## ordered Ga0.25Al0.75N (#6), ε_biax = -2% in the (010) plane
GGA-PBEsol results
V/N: 10 Å^3/atom

## Bi3Sb5 (#160)
MACE-MPA-0 (machine-learned potential) results
V/N: 34 Å^3/atom

## ordered W0.5Mo0.5S1.5Se0.5 (#156)
MACE-MPA-0+D3(BJ) (machine-learned potential) results
V/N: 18 Å^3/atom

## ordered PdGe0.25Si0.75 (#6)
GGA-PBEsol results
V/N: 15 Å^3/atom

## wurtzite ZnTe, ε_biax = -0.5% in the (0001) plane
GGA-PBE results
V/N: 29 Å^3/atom
lab value: unstrained ZnTe (P63mc): volume 27.59 Å³/atom (diffraction)

## Ni4SiPd3 (Pm)
PET-OMat-S (machine-learned potential) results
V/N: 13 Å^3/atom

## ordered Ba0.5Sr0.5ZrO3 (#38), ε_biax = -1.5% in the (010) plane
PET-OMat-S (machine-learned potential) results
V/N: 15 Å^3/atom

## PbGe (#156)
PET-OMAD-S (machine-learned potential) results
V/N: 32 Å^3/atom

## HgCl (Fm-3m)
r2SCAN+D3(BJ) results
remark: doubtful
V/N: 26 Å^3/atom
lab value: HgCl (I4/mmm): volume 27.35 Å³/atom (diffraction)

## MgCuZnO3 (#156)
MACE-MPA-0 (machine-learned potential) results
V/N: 12 Å^3/atom

## ordered GaAs0.75Sb0.25 (#38)
GGA-PBEsol results
V/N: 24 Å^3/atom

## HfTiIr2Si4 (Pm), at 4.5 GPa
GGA-PBEsol results
V/N: 14 Å^3/atom